According to PBE, cubic ScBr3 [Pm-3m] (remark: doubtful) has a hole eff. mass (directional harmonic avg.) of 1.355 mₑ.

In the lab, ZnTe (F-43m) at ambient pressure shows a hole mass of 0.6 m_e (300 K). According to WC, ZnTe (under 2 GPa) has a hole eff. mass (directional harmonic avg.) of 0.188 mₑ.

At the r2SCAN level, MgTe [F-43m] shows a hole eff. mass (directional harmonic avg.) of 0.461 mₑ.

According to LDA, tetragonal InAl2N3 [I-4m2] (remark: doubtful) has a hole eff. mass (directional harmonic avg.) of 0.520 mₑ.

According to PBEsol, Cu3AlGa2O6 [C2/m] (remark: doubtful) has a hole eff. mass (directional harmonic avg.) of 1.673 mₑ.

According to LDA, tetragonal LiCuGa2Te4 [I-4] has a hole eff. mass (directional harmonic avg.) of 0.226 mₑ, a VRH shear modulus G of 20.19 GPa, a polycrystalline Young's modulus (Hill) of 52.92 GPa, a highest Γ-point phonon frequency of the simulation cell of 379.3 cm-1, an enthalpy of mixing ΔH_mix from the I-42d end members LiGaTe2 and CuGaTe2 of 8.267 meV atom⁻¹ and a Poisson's ratio (Voigt–Reuss–Hill average) of 0.311.

According to PBE, TiSiC2 [P-4m2] (+1% biaxial strain in the (110) plane) has a hole eff. mass (directional harmonic avg.) of 1.161 mₑ.

According to mBJ, cubic BN [F-43m] ((110) in-plane biaxial strain of +2%) has a hole eff. mass (directional harmonic avg.) of 0.572 mₑ.

When GaP (F-43m) is measured, the hole mass is 0.5 m_e (zincblende, 300 K), the shear modulus is 55.3 GPa (isotropic average of measured elastic constants), the Young's modulus is 140 GPa, the C11 is 141.2 GPa (zincblende, single crystal, 300 K, n-type, 1-8e16 cm-3) and the C12 is 62.5 GPa (cubic, single crystal). According to PBEsol, GaP has a hole eff. mass (directional harmonic avg.) of 0.206 mₑ, a VRH shear modulus G of 53.03 GPa, a polycrystalline Young's modulus (Hill) of 131.7 GPa, an elastic stiffness constant C11 of 134.6 GPa and an elastic stiffness constant C12 of 60.32 GPa.

According to revTPSS, hexagonal ScAuO2 [P63/mmc] (using the ScAgO2 cell parameters) has a hole eff. mass (directional harmonic avg.) of 0.638 mₑ.

According to PBE+D3(BJ), cubic InB3N4 [P-43m] has a hole eff. mass (directional harmonic avg.) of 1.001 mₑ.

According to PBEsol, CsNaS [P4/nmm] has a hole eff. mass (directional harmonic avg.) of 1.235 mₑ.

According to PBE, tetragonal GaBP2 [P-4m2] has a hole eff. mass (directional harmonic avg.) of 0.243 mₑ.

At the SCAN level, rhombohedral HfSiC2 [R3m] (remark: doubtful) shows a hole eff. mass (directional harmonic avg.) of 1.315 mₑ.

According to PBEsol, cubic AlP has a hole eff. mass (directional harmonic avg.) of 0.343 mₑ.

According to vdW-DF-cx, 3R-CuInO2 (remark: doubtful: the gap is so narrow that the bands may be inverted) has a hole eff. mass (directional harmonic avg.) of 3.661 mₑ.

At the PBE level, rhombohedral BAlN2 [R-3m] (remark: doubtful) shows a hole eff. mass (directional harmonic avg.) of 0.659 mₑ.

According to PBEsol, ScAlN2 [P3m1] (-4.5% biaxial strain in the (0001) plane, other dimensions held) has a hole eff. mass (directional harmonic avg.) of 2.179 mₑ, a strain energy of 67.98 meV atom⁻¹ and a half-trace of the in-plane stress tensor (compression negative) of -21.42 GPa.

At the rSCAN level, TiNiGe [F-43m] (on the lattice of TiPtGe) shows a hole eff. mass (directional harmonic avg.) of 0.799 mₑ and a maximum local spin moment of 0.000 μB.

According to GLLB-SC, stishovite (SiO2) ([110] axis strained uniaxially by -3.6%) has a hole eff. mass (directional harmonic avg.) of 1.351 mₑ.

According to LDA, antifluorite Li2Te [Fm-3m] (+2.4% uniaxial strain along [111], other dimensions held) has a hole eff. mass (directional harmonic avg.) of 0.459 mₑ.

Measurements on unstrained ZnS (F-43m) find a shear modulus of 30.9 GPa (isotropic average of measured elastic constants) and a Poisson's ratio of 0.318 (isotropic average of measured elastic constants). Measurements on unstrained ZnS (zincblende, F-43m) find a hole mass of 0.59 m_e (300 K) and a Young's modulus of 75 GPa. At the PBEsol level, sphalerite (ZnS) ([110] axis strained uniaxially by -1%) shows a hole eff. mass (directional harmonic avg.) of 0.355 mₑ, a VRH shear modulus G of 34.48 GPa, a polycrystalline Young's modulus (Hill) of 90.60 GPa, a strain energy of 0.726 meV atom⁻¹ and a Poisson's ratio (Voigt–Reuss–Hill average) of 0.314.

At the r2SCAN level, tetragonal RbLiS [P4/nmm] shows a hole eff. mass (directional harmonic avg.) of 1.107 mₑ.

In the lab, AlSb (F-43m) shows a hole mass of 0.4 m_e. According to TPSS, wurtzite AlSb [P63mc] has a hole eff. mass (directional harmonic avg.) of 0.226 mₑ.

According to r2SCAN, tetragonal K2PtBr4 [P4/mmm] ((001) in-plane biaxial strain of +2%) (remark: doubtful) has a hole eff. mass (directional harmonic avg.) of 3.847 mₑ.

At the r2SCAN level, CsAu3S2 [P-3m1] shows a hole eff. mass (directional harmonic avg.) of 0.587 mₑ.

According to PW91, ZrSiC2 [P3m1] (+2.4% uniaxial strain along [11-20], other dimensions held) (remark: doubtful) has a hole eff. mass (directional harmonic avg.) of 0.335 mₑ.

According to r²SCAN+rVV10, tetragonal CdInGaTe4 [I-4] has a hole eff. mass (directional harmonic avg.) of 0.220 mₑ.

According to PBEsol, Y2InN3 [P-3m1] (on the lattice of Sc2InN3) has a hole eff. mass (directional harmonic avg.) of 0.392 mₑ.

According to GLLB-SC, Ge2STe [R3m] (+0.5% biaxial strain in the (0001) plane) (remark: doubtful) has a hole eff. mass (directional harmonic avg.) of 0.154 mₑ.

At the r²SCAN+rVV10 level, tetragonal BaAg2S2 [I4/mmm] shows a hole eff. mass (directional harmonic avg.) of 0.953 mₑ.

According to LDA, trigonal BeZn2S3 [P3m1] has a hole eff. mass (directional harmonic avg.) of 0.422 mₑ.